Calculated properties

MnS2, 2D sheet / MS-B86bl / maximum site-projected spin moment 3.032 μB
ZnBi2O4 (C2/m, #12), (010) facet, 5.1 Å film / HSE12s+SOC / calculated band gap 2.8 eV
Ti2VRuO6 (R3, #146), neutral antisite Ti on the Ru sublattice (Ti_Ru), 40-atom cell / DFT (PBEsol) / D(E) averaged from about 0.4 eV below to about 0.4 eV above EF 0.632 states/eV per atom / electron spin polarization in an energy window around EF 31.22 % / total spin magnetic moment of the cell 7.883 μB / maximum site-projected spin moment 1.494 μB
SrTiN2 (P4/nmm, #129), (100) facet, 9.6 Å film / DFT (PBEsol) / surface energy γ 1.3 J m-2
ScPt2Ge (Cmcm, #63) / PET-OMAD-S (machine-learned potential) / formation energy from the elements -1.0 eV atom⁻¹
RbKCaH4 (I4mm, #107) / OFR2 (remark: doubtful) / hole effective mass (harmonic mean over directions) 2.192 m_0
Cu2Al3 (P-3m1, #164) / hybrid DFT (HSE06) / D(E) averaged from about 0.4 eV below to about 0.4 eV above EF 0.208 states/eV per atom
Ti2Cu3Al (P63/mmc, #194), (10-10) facet, 8.5 Å film / EAM (force field) / surface energy γ 1.5 J m-2
AlIn2Ga3PAs5 (R3, #146) / DFT (LDA) (remark: doubtful: it includes the strain energy of another functional's geometry) / ΔH_mix relative to In3Ga3PAs5 (R3) and Al3Ga3PAs5 (R3) -1.242 meV atom⁻¹
CaLa2RuO6 (P21/c, #14), Sn dopant on a Ca site (Sn_Ca), 1 in 4 / optB88-vdW (remark: doubtful) / calculated largest energy gap near the Fermi level 0.335 eV
Ba2ScP2 (C2/c, #15), C dopant on a P site (C_P), 1 in 12 / r2SCAN+SOC / D(E) averaged from about 0.4 eV below to about 0.4 eV above EF 0.552 states/eV per atom
AgOF (C2/m, #12), (010) facet, 9.6 Å film / r2SCAN+D3(BJ) / E_vac − E_CBM 5.4 eV
CsNaHgTe2 (C2/m, #12), neutral Hg vacancy defect (v_Hg), 30-atom cell / DFT (r2SCAN) (remark: doubtful: the cell, or its vacuum, may be too small for this result) / mean outward displacement of first-shell atoms from the defect site 0.609 Å / largest displacement of a host atom 0.789 Å
Pt7Cu5 (C2/m) / DFT (r2SCAN) / V/N 14 Å³ per atom
Cd2ZnSe3 (Imm2), (010) surface, 18.9 Å film / HSE12 / calculated lowest direct bandgap 2.247 eV; vs experiment: bulk Cd2ZnSe3 (alloy, P63mc): band gap 1.99 eV (295 K, photoluminescence)
Al5As4Bi (I-4, #82) / r2SCAN+rVV10 (remark: doubtful) / electron band mass 0.32 m_0
Sc4RhPd2In (R-3m, #166), neutral antisite In on the Pd sublattice (In_Pd), 32-atom cell / DFT (r2SCAN) / mean outward displacement of first-shell atoms from the defect site 0.038 Å / largest displacement of a host atom 0.113 Å
Ra2IBr7 (P1, #1) / MS2 (remark: doubtful: it includes the strain energy of another functional's geometry) / formation energy from the elements -1.5 eV atom⁻¹
Cd2Zn2S3Te (R3m, #160) / DFT (r2SCAN) / cell length a 4.075 Å / lattice constant c 40.85 Å / mass density 4.912 g/cc / mean nearest-neighbour distance 2.441 Å / minimum atomic pair distance r_min 2.321 Å
Mg10Zn2Sc (P-1, #2), far pair / DFT (PBEsol) / D(E) averaged from about 0.4 eV below to about 0.4 eV above EF 0.427 states/eV per atom / pair binding energy (negative = bound) -0.072 eV
Mg8SiGe3 (Pm-3m), neutral Mg vacancy, 24-atom cell, from the pure elements / DFT (PBEsol) (remark: doubtful) / defect formation enthalpy ΔHf 1.7 eV
MgLa2MnO6 (R-3, #148), Ca dopant on a Mg site (Ca_Mg), 1 in 4 / DFT (PBEsol) / total spin magnetic moment of the cell 12 μB / maximum site-projected spin moment 2.457 μB
Ca2NBr (R-3m, #166), neutral Ca vacancy defect (v_Ca), 28-atom cell / TPSS / total spin magnetic moment of the cell 2.001 μB / maximum site-projected spin moment 0.392 μB
TaPtSi (Pnma, #62) / r2SCAN+SOC / D(E) averaged from about 0.4 eV below to about 0.4 eV above EF 0.481 states/eV per atom
BaGa (I4/mmm), Sn substituting for Ga, 25% Sn / PBEsol+D3(BJ) (remark: doubtful: the cells may differ in a second way, such as a distortion that only some of them made, so their differences needn't come from the stated change) / D(E) averaged from about 0.4 eV below to about 0.4 eV above EF 0.661 states/eV per atom
Ti2Pd3 (Cmcm, #63), (110) facet, 4.4 Å film / hybrid DFT (HSE06) / work function Φ 3.9 eV
CoSn8 (P31m), neutral Sn vacancy (next to 1 Co and 8 Sn), 27-atom cell, Co-rich / DFT (PBEsol) / defect formation enthalpy ΔHf 0.4 eV
Y2Zn4GaAl3 (P-4m2, #115), neutral Y vacancy defect (v_Y), 30-atom cell / DFT (r2SCAN) / mean outward displacement of first-shell atoms from the defect site 0.002 Å / largest displacement of a host atom 0.147 Å
FePdSb4 (P21/c), (001) surface, 6.4 Å film / DFT (r2SCAN) / magnetic moment 0.3 μB/atom
MgGa6Al (P4/mmm, #123), Sn dopant on a Ga site (Sn_Ga) (next to 8 Ga and 4 Mg), 8.33% Sn / r2SCAN-L / D(E) averaged from about 0.4 eV below to about 0.4 eV above EF 0.366 states/eV per atom
Na2CdSnS4 (I-4, #82), (100) facet, 16.1 Å film / DFT (PBEsol) / calculated lowest direct bandgap 1.886 eV
Pb2FeTaO6 (I4/m, #87), (100) facet, 11.2 Å film / hybrid DFT (HSE06) (remark: not the ground state) / mean nearest-neighbour distance 1.988 Å / distance between the top and bottom atomic planes of the slab 10.79 Å / minimum atomic pair distance r_min 1.783 Å